Task: estimate the LDA result for CdZnAl4O8 (F-43m) (at 20 GPa).
Answer: calculated Eg 3.71 eV

Task: estimate the r2SCAN result for tetragonal ZnSnO₂ (P4mm, no. 99).
Answer: calculated Eg 1.87 eV

Q: What does PBE give for zinc-blende indium monophosphide (F4̄3m, no. 216)?
A: The calculated Eg (direct) is 0.671 eV.
When InP (F-43m) is measured, the band gap is 1.35 eV (cubic (-43m)).

Q: What does PBEsol give for trigonal BeZn₃S₄ (P3m1, no. 156)?
A: The total (electronic + ionic) dielectric constant is 8.5.

Task: estimate the PBEsol result for orthorhombic Pb₂BiNbO₆ (Pmm2, no. 25).
Answer: density ρ 8.069 g/cc, mean NN distance 2.078 Å, lattice parameter a 3.904 Å, lattice constant b 7.921 Å, lattice parameter c 5.405 Å and mean distance between the Bi site and its first-shell neighbors 2.220 Å

Task: estimate the PBEsol result for trigonal Mo₃Re₇ (P3m1, no. 156) (at 10 GPa).
Answer: average volume per atom 14.5 Å^3/atom

Q: What does PBE give for cubic Ru₃HgC (Pm3̄m, no. 221)?
A: The maximum local spin moment is 0.238 Bohr magnetons.

Q: What does HSE03 give for a freestanding sheet of ordered W₀.₅Mo₀.₅Te₂?
A: The calculated Eg (direct) is 1.511 eV.

Task: estimate the PBE result for tetragonal Cd₄S₂TeSe (P4̄m2, no. 115) (remark: doubtful: it includes the strain energy of another functional's geometry).
Answer: formation enthalpy -0.55 eV atom⁻¹

Q: What does PBE+U give for tetragonal EuCo₉Sn₂ (I4₁/amd, no. 141)?
A: The maximum local spin moment is 6.700 Bohr magnetons.

Task: estimate the PET-OMat-S (machine-learned potential) result for anti-Ruddlesden-Popper Ca₄Sb₂O (I4/mmm, no. 139) (remark: without LO-TO splitting).
Answer: highest-frequency Γ mode without LO–TO splitting 324 cm⁻¹

Q: What does PBEsol give for NaSi2N3 (Cmc21) (+2.25% shear strain between [100] and [001])?
A: The mean NN distance is 1.829 Å, the shortest Na–neighbor distance in the first coordination shell is 2.401 Å and the d_max from Na to its first coordination shell is 2.594 Å.

Task: estimate the r2SCAN+D3(BJ) result for Ge2CO2 (I-4m2) (-0.5% biaxial strain in the (001) plane).
Answer: average volume per atom 11.7 Å^3/atom

Q: What does LDA give for orthorhombic MoMn (Cmmm, no. 65) (+1% uniaxial strain along [100], other dimensions held)?
A: The DOS within ~0.2 eV of EF is 1.068 states/eV per atom, the average Fermi velocity is 4.067 10⁵ m/s, the spin polarization around the Fermi energy is 39.91 % and the maximum local spin moment is 1.411 Bohr magnetons.

Task: estimate the PBEsol result for trigonal Co₅Ag₆Cu (P3m1, no. 156) (remark: doubtful: it includes the strain energy of another functional's geometry).
Answer: formation enthalpy 0.30 eV atom⁻¹

Q: What does vdW-DF-cx give for corundum-type gallium sesquioxide (+2.4% uniaxial strain along [11-20]) (remark: doubtful)?
A: The harmonic mean of the directional hole effective masses is 1.335 m₀.

Q: What does PW91 give for orthorhombic Fe₂CoPt₂Ru₃ (Pmm2, no. 25) (on the lattice of Fe2CoPt2Ni3)?
A: The DOS within ~0.2 eV of EF is 1.205 states/eV per atom, the spin polarization around the Fermi energy is 4.48 % and the maximum local spin moment is 2.454 Bohr magnetons.

Task: estimate the PBE result for AuCuSn8 (C222) (+1% biaxial strain in the (001) plane) (remark: doubtful).
Answer: lattice strain Δd/d0 of the (001) planes -0.724 %

Task: estimate the rVV10 result for wurtzite GaP (P63mc).
Answer: average volume per atom 21.1 Å^3/atom
In the lab, GaP (F-43m) shows a volume of 20.24 Å³/atom (diffraction).

Q: What does PBEsol give for rhombohedral CuSn (R3̄m, no. 166)?
A: The average volume per atom is 18.2 Å^3/atom.
As measured, CuSn (P63/mmc) has a volume of 19.33 Å³/atom (diffraction).

Task: estimate the SevenNet-0 (machine-learned potential) result for Ba2HfPbO6 (P4/mmm).
Answer: average volume per atom 15.6 Å^3/atom

Q: What does GW (G0W0@PBE) give for t-hafnium(IV) oxide (-3% biaxial strain in the (001) plane)?
A: The calculated Eg is 6.29 eV.
Measurements on unstrained HfO2 (phase not stated) find a band gap of 6.0 eV.

Task: estimate the PBE result for orthorhombic Fe₂CoNi (Pmmm, no. 47).
Answer: magnetization M 1.78 μB per atom

Q: What does MACE-MPA-0 (machine-learned potential) give for monoclinic potassium indium pyrophosphate (C2, no. 5)?
A: The bulk modulus B0 is 26 GPa.

Q: What does PBE+D3(BJ) give for hexagonal ordered In₀.₅Ga₀.₅S (P6₃mc, no. 186)?
A: The bulk modulus B0 is 33 GPa.

Q: What does MACE-MPA-0 (machine-learned potential) give for cubic Cs₂WI₆ (Fm3̄m, no. 225)?
A: The longitudinal sound speed in the polycrystalline material is 1.367 km/s, the transverse acoustic velocity vT in polycrystalline form is 0.693 km/s and the θD from elastic constants is 64.18 K.

Task: estimate the MACE-MPA-0 (machine-learned potential) result for tetragonal Cu₂ZnTiS₄ (I4̄, no. 82).
Answer: formation enthalpy -0.75 eV atom⁻¹

Q: What does rev-vdW-DF2 give for WMoP2Br2 (P-6m2)?
A: The lattice parameter a is 3.225 Å, the lattice parameter c is 12.41 Å, the density ρ is 7.448 g/cc and the mean NN distance is 2.551 Å.

Task: estimate the PBE result for monoclinic GeSi₂O₆ (C2, no. 5) (-2% biaxial strain in the (001) plane).
Answer: lattice parameter a 8.631 Å, lattice constant b 4.905 Å, lattice parameter c 5.617 Å, density ρ 3.139 g/cc, mean NN distance 1.644 Å and shortest Ge–neighbor distance in the first coordination shell 1.751 Å

Q: What does PBE+U give for hexagonal Co₂Te₃O₉ (P6₃/m, no. 176)?
A: The lattice parameter a is 8.268 Å and the lattice parameter c is 7.416 Å.

Q: What does LDA give for zinc-blende mercury monoxide?
A: The formation enthalpy is -0.41 eV atom⁻¹.
When HgO (Pnma) is measured, the formation enthalpy is -90.79 kJ/mol (298 K).

Task: estimate the LDA result for tetragonal ordered HgS₀.₆Se₀.₄ (I4̄m2, no. 119).
Answer: calculated Eg 0.00 eV